DFT results

Formula & Symmetry & System & Functional & Remark & Result & measured \\
\hline
Ni$_{2}$Ge & Pnma & - & r²SCAN & doubtful: the average over energy may be far from the value at the Fermi level itself, and can even change the other way & density of states within about 0.4 eV of the Fermi level 0.464 states/eV per atom & - \\
Zn$_{2}$SiO$_{4}$ phase II & - & +6.75% shear deformation between [110] and [001] & PBE0@PBE & - & computed smallest direct gap 5.236 eV & unstrained Zn2SiO4 (willemite, R-3): band gap 5.4 eV \\
Ag2PbGeO4 & Ama2 & - & r²SCAN & - & density 7.710 g/cm³; mean distance to the nearest neighbour 1.974 Å; lattice constant a 8.979 Å; lattice constant b 9.273 Å; lattice constant c 5.790 Å; mean distance from the O site to its first shell of neighbours 2.086 Å & - \\
B$_{6}$P & R$\bar{3}$m & at 6 GPa & HSE06@PBE & doubtful: the step to a band edge, which was taken from another method's bands, may not hold here & computed smallest direct gap 3.541 eV & - \\
AlB2-type MgB2 & P6/mmm & - & MACE-MPA-0 (machine-learned potential) & - & bulk modulus 160 GPa & bulk modulus 147.2 GPa \\
Ni$_{3}$IrGe$_{2}$Si$_{2}$ & Pm & at 3 GPa & GGA-PBE & - & density of states within about 0.2 eV of the Fermi level 0.288 states/eV per atom & - \\
BiLiF$_{6}$ & R$\bar{3}$ & - & GGA-PBE & - & density 4.621 g/cm³; mean distance to the nearest neighbour 2.041 Å; lattice constant c 14.19 Å; mean distance from the Bi site to its 6 nearest neighbours 2.039 Å & a = 5.181, c = 13.99 Å (powder XRD) \\
ordered Cd$_{0.25}$Zn$_{0.75}$S & P3m1 & (0001) in-plane biaxial strain of -1.5% & PBE0@PBE & - & computed band gap 3.21 eV & Cd0.25Zn0.75S (alloy, P63mc): band gap 3.2 eV (film, optical absorption) \\
VMoS$_{4}$ & P$\bar{6}$m2 & (0001) in-plane biaxial strain of -2.4% & PBE+D3(BJ) & - & strain normal to the (0001) plane 0.857 % & - \\
HfSTe & - & 2D sheet & RPBE & doubtful & work function 4.57 eV & - \\
BiCuCl$_{4}$ & Cmmm & - & rVV10+U & doubtful & mean electron mass 0.71 m_e & - \\
Fe$_{2}$BaS$_{4}$ & P6$_{3}$22 & - & PBEsol+U & - & net moment 0.00 μB/atom & - \\